| Compound | Space group | System | Method | Remark | Result | measured |
|---|---|---|---|---|---|---|
| TiReSSe3 | P3m1 | - | DFT-LDA | - | density of states within about 0.2 eV of the Fermi level 0.865 states/eV per atom; largest spin moment on one atom 0.000 μB | - |
| Nb3Pd2 | I4/mmm | +3% biaxial strain in the (001) plane | HSEsol | - | computed band gap 0.00 eV | - |
| tetragonal CaMn2Si2N | I4/mmm | - | MS-PBEl | not the ground state | energy of formation -0.43 eV per atom | - |
| monoclinic AlIn3NP3 | Cm | shear strain of +1.2% between the [100] and [010] directions | GGA-PBEsol | - | computed band gap 0.00 eV | - |
| hexagonal HfZrTiN3 | P63mc | - | HISS | - | computed band gap 0.00 eV | - |
| cubic HfZr3CN3 | Pm-3m | - | GGA-PBEsol | - | lattice constant a 4.569 Å; density 8.814 g/cm³; mean distance to the nearest neighbour 2.284 Å | - |
| rhombohedral PtS2 | R-3m | -1.2% (0001) biaxial strain | GFN1-xTB (tight binding) | doubtful: it relaxed to a cell whose proportions differ from the given one's by over 8% | computed band gap 0.00 eV | unstrained PtS2 (P-3m1): band gap = 0.95 eV (layer-type structure) |
| tetragonal AgIn2 | P4/mmm | - | GGA-PBEsol | - | resistivity at 300 K 10.0 μΩ cm | - |
| CdI2-type SiS2 | - | - | r2SCAN+D3(BJ) | - | computed band gap 1.73 eV | - |
| tetragonal EuBi2O4I | P4/mmm | - | PBEsol+U+SOC | - | net moment 0.74 μB per atom | - |
| CoZrF6 | R-3 | - | SevenNet-l3i5 (machine-learned potential) | doubtful | volume 17.0 Å³ per atom | volume = 15.07 Å³/atom (diffraction) |
| HfZrSnSe6 | P312 | -1.5% biaxial strain in the (0001) plane, other dimensions held | PET-OMat-S+D3(BJ) (machine-learned potential) | - | lowest optical phonon at the zone centre (negative if imaginary) 45.38 cm⁻¹ | - |
| Cd2PtAg | P4/mmm | - | GGA-PBEsol | - | elastic constant C33 146.9 GPa; elastic constant C44 52.67 GPa; Drude plasma energy (mean over directions) 6.949 eV; Drude plasma energy (in the basal plane) 6.456 eV; Drude plasma energy (along c) 7.842 eV; resistivity times mean free path, ρλ (mean over directions) 11.92 10⁻¹⁶ Ω m² | - |
| tetragonal Ta2Mo5 | I4/mmm | - | GGA-PBEsol | without LO-TO splitting | top optical phonon 266 cm⁻¹ | - |
| Ti2CuIn | P4/mmm | on the lattice of Ti2PdIn | HISS | - | density of states within about 0.2 eV of the Fermi level 0.416 states/eV per atom; spin polarisation near the Fermi level 15.67 % | - |
| tetragonal La4SnSe3 | I4/mmm | uniaxial strain ∥ [100]: +1.6% | r²SCAN | - | lattice constant c 12.47 Å; density 6.131 g/cm³; mean distance to the nearest neighbour 3.101 Å; shortest distance from Se to its first shell of neighbours 3.073 Å; longest distance from Se to its first shell of neighbours 3.174 Å; mean transverse strain -0.164 % | - |
| NbCu2 | I4/mmm | - | PBEsol+DMFT | - | largest lasting moment of a d shell in the paramagnet 0.137 μB; largest instantaneous moment of a d shell 1.762 μB; mass enhancement of the quasiparticles 1.086 | - |
| rhombohedral KLaS2 | R-3m | uniaxial strain ∥ [1-100]: -3% | HSE | - | lowest optical phonon at the zone centre (negative if imaginary) 90.62 cm⁻¹ | - |
| tetragonal MgIn2S4 | I-4 | - | GGA-PBEsol | - | energy of formation -0.82 eV per atom | - |
| tetragonal TiRh4Zn2Ga | P4/mmm | - | GGA-PBEsol | - | lowest optical phonon at the zone centre (negative if imaginary) 116.0 cm⁻¹; resistivity from phonons at 300 K (in the basal plane) 8.424 μΩ cm; resistivity from phonons at 300 K (along c) 6.992 μΩ cm; electron-phonon coupling constant λ 0.093; electrons' mean free path at 300 K 30.38 nm | - |
| zinc-blende CuO | - | - | PET-OMAD-S (machine-learned potential) | - | volume 11.0 Å³ per atom | CuO (C2/c): volume = 10.13 Å³/atom (diffraction) |
| orthorhombic SnAsSe | Pnna | - | r2SCAN+D3(BJ) | - | density 5.163 g/cm³; mean distance to the nearest neighbour 2.513 Å; lattice constant a 5.437 Å; lattice constant b 10.85 Å; lattice constant c 11.89 Å; mean distance from Sn to its 4 nearest neighbours 2.600 Å | - |
| orthorhombic Sc2GeO5 | Cmc21 | same cell size and shape as Sc2SiO5 | HSE | - | computed smallest direct gap 5.512 eV | - |
| rhombohedral HfNbC | R3m | - | HSE | - | density of states within about 0.2 eV of the Fermi level 0.507 states/eV per atom; mean Fermi velocity 5.060 10⁵ m/s | - |
| CsAgC2 | P42/mmc | - | r²SCAN | - | density 3.632 g/cm³; mean distance to the nearest neighbour 1.993 Å; lattice constant a 5.276 Å; lattice constant c 8.698 Å; mean distance from the Ag site to its 2 nearest neighbours 2.018 Å | a = 5.247 Å |
| monoclinic ScZr2N3 | C2/m | - | HISS | - | volume 11.6 Å³ per atom | - |
| GaGeBi | R-3m | - | MACE-MPA-0 (machine-learned potential) | - | volume 29.8 Å³ per atom | - |
| hexagonal ScZrZn6 | P-6m2 | - | HSE | - | computed band gap 0.00 eV | - |
| tetragonal HgMg3S4 | P-4m2 | - | DFT-LDA | - | volume 22.5 Å³ per atom | - |
| orthorhombic Cu2SnTe3 | Imm2 | - | SevenNet-0 (machine-learned potential) | - | volume 29.4 Å³ per atom | - |
| rhombohedral La2SbTe | R-3m | - | SevenNet-l3i5 (machine-learned potential) | - | elastic constant C44 38.85 GPa; Poisson's ratio (Hill average) 0.318; longitudinal speed of sound in a polycrystal 3.525 km/s; transverse speed of sound in a polycrystal 1.820 km/s; elastic Debye temperature 185.4 K | - |
| tetragonal BaCa4Cd | P4/mmm | +1.5% (001) biaxial strain | AM05 | - | lowest optical phonon at the zone centre (negative if imaginary) 44.38 cm⁻¹ | - |